First-principles data

Crystal & Space group & Theory & Energy of formation [eV per atom] & experiment \\
\hline
Y2C3 & I-43d & r2SCAN & -0.39 & - \\
AgAlTeS & No. 9 & r2SCANh & -0.69 & - \\
Al9CrO12(BO3)2 & P1 & r2SCAN+U & -3.20 & - \\
ScFe4Si2 & Pnnm & r2SCAN & -0.39 & - \\
InSbTe$_{2}$ & No. 160 & r2SCAN+rVV10 & -0.15 & - \\
MnFeSi$_{2}$ (manganese iron silicide) & No. 4 & OFR2 & -0.42 & - \\
Ga2SiTe & I-42d & HSE06 & -0.21 & - \\
Sc$_{2}$GeO$_{5}$ & No. 38 & r2SCAN & -3.00 & - \\
Th-Cu-Sn compound Th$_{2}$Cu$_{2}$Sn & No. 65 & r2SCAN+rVV10 & -0.40 & - \\
Hf$_{4}$GaN$_{2}$ (hafnium gallium nitride) & No. 63 & r2SCAN & -1.30 & - \\
HfTe$_{3}$ (hafnium telluride) & No. 11 & r2SCAN+D4 & -0.73 & - \\
BeAu2GeSe4 & I-4 & r2SCAN & -0.26 & - \\
Fe13Si3 & Pm-3m & r2SCAN & -0.15 & - \\
Bi2MgTiO6 & R3 & r2SCAN & -2.25 & - \\
Rh-Pt compound Rh$_{5}$Pt$_{2}$ & No. 12 & r2SCAN & -0.02 & - \\
La$_{3}$HgO (lanthanum mercury oxide) & No. 74 & r2SCAN & -1.49 & - \\
NbMn$_{2}$ Laves phase & - & r2SCAN & -0.06 & formation enthalpy -45.04 kJ/mol, or -0.1556 eV/atom (C14 Laves, MgZn2-type, 298 K, drop isoperibolic calorimetry in Ni bath) \\
moissanite-6H (SiC) & - & r2SCAN & -0.30 & formation enthalpy -65.2 kJ/mol (6H, 298 K) \\
ZrPtSi (zirconium platinum silicide) & No. 62 & r2SCAN & -1.24 & - \\
Zn$_{3}$Ni$_{3}$(AsO$_{4}$)$_{4}$ & No. 14 & r2SCAN+U & -1.47 & - \\
ordered Cd$_{0.8}$Zn$_{0.2}$Se & No. 82 & r2SCAN & -0.78 & - \\
Sc$_{2}$GeTe$_{4}$ & No. 12 & r2SCAN & -1.00 & - \\
PtSi (platinum silicide) & No. 19 & LDA & -0.74 & PtSi (Pnma): formation enthalpy -120 kJ/mol (298.15 K) \\
MgSnAsP & No. 9 & r2SCAN & -0.41 & - \\
L12 MnPd$_{3}$ & No. 221 & r2SCAN & -0.36 & - \\
ordered PbSe$_{0.75}$S$_{0.25}$ & No. 123 & r2SCAN+rVV10 & -0.66 & - \\
Cr$_{2}$F$_{5}$ (chromium fluoride) & No. 15 & r2SCAN & -2.93 & - \\
GdTeBr & Pmmn & r2SCAN & -1.86 & - \\
Bi$_{6}$ZrO$_{12}$ (bismuth zirconium oxide) & No. 148 & r2SCAN+rVV10 & -1.59 & - \\
CSe$_{2}$ & No. 64 & optB86b-vdW & 0.74 & - \\
wurtzite-stannite Cu$_{2}$MgSiS$_{4}$ & - & r2SCANh & -0.89 & - \\
YTe5 & Cmcm & r2SCAN+D4 & -0.62 & - \\